## OsTe2 [Pa-3]
PBE0 results
theoretical E_gap: 1.22 eV

## cubic SnMnPd2 [Fm-3m, No. 225]
r2SCAN results
cohesion energy: 4.20 eV per atom

## rock-salt AgF [Fm-3m, No. 225]
optB88-vdW results
remark: the same as its TO mode, since it is a metal in this method
LO phonon frequency at Γ: 182 1/cm
measured: zone-centre LO phonon 9.6 THz (NaCl structure)

## B20 CrSi
HSEsol results
volume per atom: 12.3 A^3/atom
measured: volume 12.33 Å³/atom (diffraction)

## beta-FeSi2
rVV10 results
net magnetic moment μ: 0.00 Bohr magnetons per atom

## wurtzite ZnO, on the r2SCAN structure
an optimally tuned hybrid with spin-orbit coupling results
theoretical E_gap: 3.22 eV
measured: band gap 3.3 eV (298 K)

## alpha-Tl
revPBE+D3 results
B0: 32 GPa
measured: bulk modulus 36.6 GPa (piston-cylinder compression)

## niter (KNO3)
revPBE results
static dielectric constant κ: 6.0
measured: static permittivity 4.37 (powder, 293 K, radio-frequency dielectric measurement)

## PrH2 [Fm-3m]
MACE-MPA-0 (a learned potential that was trained on PBE), at its own relaxed structure and not DFT's results
volume per atom: 14.1 A^3/atom
measured: volume 13.80 Å³/atom (diffraction)

## hexagonal In2BP3O12 [P63/m, No. 176]
r2SCAN results
length of lattice vector a: 8.205 Å
unit-cell edge length c: 7.800 Å
measured: a = 8.17, c = 7.737 Å (293 K, diffraction)

## antifluorite Rb2S
PET-MAD (a learned potential that was trained on r2SCAN), at its own relaxed structure and not DFT's results
volume per atom: 38.9 A^3/atom
measured: volume 37.31 Å³/atom (diffraction)

## T′-phase CuNd2O4
r2SCAN0 results
remark: 4f levels left out
theoretical E_gap: 3.88 eV